crystal	space group	case	functional	remark	result	measured
TaV3O7	P1	-	r²SCAN+U	-	formation energy from the elements -2.73 eV/atom	-
Al4GeO8	P42/nnm	-	r2SCAN	-	κph,a (300 K, r2SCAN BTE) 32.80 W/m·K; phonon thermal conductivity along b at 300 K from r²SCAN Boltzmann transport calculations 32.80 W/m·K; κph ∥ c (300 K, BTE, r2SCAN) 30.62 W/m·K; thermal-conductivity-weighted median phonon mean free path at 300 K from r2SCAN BTE calculations 163.8 nm; Tr(κL)/3 of the isotopically pure material at 300 K (BTE, r2SCAN functional) 32.89 W/m·K; four-phonon scattering rate of heat-carrying phonons normalized to their total rate at 300 K (Boltzmann equation, r2SCAN functional) 1.8 %	-
Hg2WO4	C2/c	(20-1) face	r2SCAN	-	surface energy 0.42 J m-2	-
Pt2Au4Al	I4/mmm	-	G0W0 from r²SCAN	-	G0W0 electron lifetime at 2 eV 14.7 fs; G0W0 electron inelastic mean free path at 2 eV 18.2 nm; G0W0 electron inelastic mean free path at 5 eV 3.5 nm; hot-hole lifetime at 2 eV (G0W0) 16.2 fs; hole IMFP at 2 eV (G0W0) 4.2 nm	-
CdI2-type CoO2	-	-	r²SCAN+U	-	average volume per atom 10.5 Å^3/atom	CoO2 (Cm): volume 10.12 Å³/atom (diffraction)
MgTeS3	P63	-	r2SCAN	-	high-frequency dielectric constant 6.79	-
Cs2AgGaBr4Cl2	I4/mmm	-	r²SCAN+rVV10	-	total magnetic moment per atom 0.00 μ_B/atom	-
Ca2AgNi2V2O8(AsO4)	I41/acd	-	r²SCAN+U	-	elastic shear modulus 54 GPa; Young's modulus 141 GPa	-
Ac2Cd3Al5	P-4m2	spin-orbit: if heavy	the Boltzmann equation for a metal (on r²SCAN's electron-phonon coupling, with PBEsol's spin-orbit correction)	-	phonon-limited electrical resistivity at 300 K (r2SCAN, including any spin-orbit correction) 22.87 uOhm cm; r2SCAN electron-phonon resistivity at 300 K in the lowest-resistivity direction, including any SOC correction 18.84 uOhm cm; ρ_max/ρ_min over directions (r2SCAN, SOC-corrected where applicable) 2.12; conduction-electron mean free path at 300 K calculated with r2SCAN plus any correction for spin-orbit interaction 13.4 nm; electron momentum relaxation time at 300 K (Drude model) 16.5 fs; line resistivity at 8 nm linewidth and 300 K (square cross-section, r2SCAN with any spin-orbit coupling correction) 49.1 uOhm cm	-
InWN2	P-6m2	-	r²SCAN, from the optical spectrum	-	free-carrier plasma frequency ωp 4.67 eV	-
TiAl3-type TaPt3	-	-	r2SCAN	-	average volume per atom 15.6 Å^3/atom	TaPt3 (Pmmn): volume 15.39 Å³/atom (diffraction)
Cs8AuIn8Ga3	R-3c	temperature: 300	r2SCAN	-	κph ∥ c (300 K, BTE, r2SCAN) 0.22 W/m·K	-
Au2Sn	P-3m1	-	r²SCAN+rVV10	with spin-orbit coupling	energy relative to competing phases 68 meV/atom	-
ZnSeS	P213	-	r2SCAN	-	formation energy from the elements -0.46 eV/atom	-
NaMo2O4	P-1	temperature: 900, bands: hse06, carriers: electrons, doping: 19	AMSET without the carriers' screening of phonons (r²SCAN's bands fitted to HSE06's, with spin-orbit coupling)	-	n-type carrier mobility at 900 K computed with AMSET 3 cm²/(V s); electron mobility μe at 900 K along the second-highest-mobility axis (AMSET) 0.0 cm²/(V s); relative contribution of polar optical phonons to electron scattering in the pure crystal at 900 K 98 %; intrinsic electron–polar-phonon scattering rate at 900 K 670.7 per ps; AMSET carrier mobility at an n-type doping level of 10¹⁹ cm⁻³ and T = 900 K 3 cm²/(V s); electron conductivity σn at 900 K (10¹⁹ electrons/cm³, AMSET) 7 S/cm	-
GaAl2SI5	P-1	gap: HSE06, wavelength: 193, period: 100, width: 30, height: 150	r²SCAN with the gap of HSE06, with independent particles	-	thin-film refractive index (n) at λ = 193 nm 2.09; extinction coefficient κ of the film at a wavelength of 193 nm 1.04	-
Si19C4	P-43n	-	r2SCAN	-	elastic shear modulus 66 GPa; Young's modulus 164 GPa	-
GeSiB5	C2/m	(10-1) surface	r²SCAN+rVV10	may be polar	surface energy 2.46 J m-2	-
zincblende BP	-	temperature: 300	Boltzmann equation in r²SCAN+rVV10	-	isotropically averaged lattice contribution to the thermal conductivity at 300 K (vdW-corrected r2SCAN) 481.6 W/m·K; smallest principal value of the lattice thermal conductivity tensor at 300 K from the Boltzmann transport equation with r²SCAN 481.61 W/m·K; ratio of largest to smallest principal lattice thermal conductivity at 300 K from the phonon Boltzmann equation at the r²SCAN level 1.00; average frequency-normalised phonon linewidth at 300 K (Boltzmann transport, r2SCAN) 0.10 %; relative coherence contribution to the lattice thermal conductivity at 300 K (BTE, r2SCAN) 0.00 %	thermal conductivity 350 W/(m K) (300 K)
wurtzite ZnO	P63mc	-	HSE06	-	calculated Eg^dir 2.53 eV	band gap 3.37 eV (powder, 10 K, photoluminescence)
Hf7TiO16	F-43m	-	PBEsol	-	static dielectric constant κ 35.0	-
Ba2Pb	P63/mmc	-	HSE06 with spin-orbit coupling	-	HSE06 band gap including spin–orbit coupling 0.00 eV; E_inv (HSE06, negative for inverted bands) -1.16 eV; topological energy gap from the HSE06 hybrid functional 0.00 eV	-
Ti3Ta4W12Ru4Os4Sn3	Cmmm	-	Meep, on r²SCAN	-	polarization contrast ratio of the wire grid at a wavelength of 248 nm 36.0 dB; TM transmittance of the wire grid at 248 nm 47 %	-
CsCuO	Pnma	temperature: 600, bands: hse06, carriers: holes, doping: 19	strained cells' levels (r²SCAN, without spin-orbit coupling)	-	DP constant for holes 2.2 eV	-
LiOsPt	P3m1	-	phonons alone in r²SCAN, at 300 K	-	r2SCAN electron mean free path at 300 K 15.6 nm	-
Sr4Sb2Se	I-42d	-	r²SCAN+rVV10, without spin-orbit coupling	-	CBM effective mass 0.45 m_e	-
Ba5PdHf4O14	P4/m	(001) face	r²SCAN+rVV10	may be polar	surface energy 1.54 J m-2	-
Pt3Zn2Ga	P4/mmm	(102) face	r²SCAN+rVV10	-	work function 4.71 eV	-
Bi2TeSe2	P-3m1	-	r2SCAN	-	density 7.14 g/cm³; energy relative to competing phases 43 meV/atom; E_coh 2.72 eV/atom	Bi2TeSe2 (skippenite, R-3m): density 7.94 g/cm³ (calculated from X-ray cell)
Sn(TeO3)2	P21/c	gap: G0W0	derived from HSE06, and from the Bethe-Salpeter equation (on r²SCAN's bands, from G0W0's gap), with any spin-orbit correction	-	lowest bright exciton energy (incl. any SOC shift) 4.92 eV	-
Hf2O	P-31m	-	r2SCAN	-	density 13.53 g/cm³; E_coh 7.09 eV/atom; N(EF) 0.23 per eV per atom	-
IrAl4	C2/m	-	r2SCAN	-	RMS Fermi velocity vF,rms 5.69 10⁵ m/s; a-axis plasma energy ħω_p 4.54 eV; ħω_p,b 3.20 eV; c-axis plasma frequency 4.04 eV	-